Calculated properties

Experimentally, UH8C14O6 (C2/m) has a volume of 11.61 Å³/atom (293 K, diffraction).
Task: estimate the r2SCAN+rVV10 result for UH8C14O6 (space group C2/m).
Answer: volume 11.1 Å³ per atom

Task: estimate the r2SCAN meta-GGA result for intermetallic ScNi3 (space group Pm-3m).
Answer: volume 12.4 Å³ per atom

Q: What does r2SCAN+rVV10 give for TlYGeTe3 (space group P21/m)?
A: The volume is 33.8 Å³ per atom.

Q: What does r2SCAN meta-GGA give for intermetallic FeNi6Al3 (space group P21/m)?
A: The volume is 11.4 Å³ per atom.

Q: What does r2SCAN meta-GGA give for intermetallic MgAg6Au5 (space group C2/m)?
A: The volume is 17.4 Å³ per atom.

Task: estimate the r2SCAN meta-GGA result for hafnium germanide (Hf3Ge) (space group I-4).
Answer: volume 20.3 Å³ per atom

Task: estimate the r2SCAN meta-GGA result for intermetallic Sr6MgAg5 (space group Immm).
Answer: volume 30.7 Å³ per atom

Task: estimate the r2SCAN+U result for Cs2VOF4·H2O (space group C2/c).
Answer: volume 15.8 Å³ per atom

Q: What does r2SCAN meta-GGA give for zirconium rhodium germanide (Zr3Rh4Ge4) (space group Immm)?
A: The volume is 16.5 Å³ per atom.

Q: What does r2SCAN meta-GGA give for calcium platinum germanide (CaPt2Ge3) (space group C2/m)?
A: The volume is 18.7 Å³ per atom.

Q: What does r2SCAN meta-GGA give for Cu2HfSeS2 (space group C2/m)?
A: The volume is 19.1 Å³ per atom.

Q: What does r2SCAN meta-GGA give for intermetallic Sc2RuZn3 (space group P63/mmc)?
A: The volume is 16.2 Å³ per atom.

Q: What does r2SCAN meta-GGA give for vanadium chromium germanide (VCr2Ge) (space group Ama2)?
A: The volume is 12.6 Å³ per atom.

Task: estimate the r2SCAN+rVV10 result for NbOBr3 (space group P-421m).
Answer: volume 26.0 Å³ per atom

Q: What does r2SCAN meta-GGA give for Y4CNS2 (space group P-3m1)?
A: The volume is 18.5 Å³ per atom.

Experimentally, KPF6 (Pa-3) has a volume of 14.32 Å³/atom (diffraction).
Task: estimate the r2SCAN meta-GGA result for potassium hexafluorophosphate (space group R-3).
Answer: volume 12.9 Å³ per atom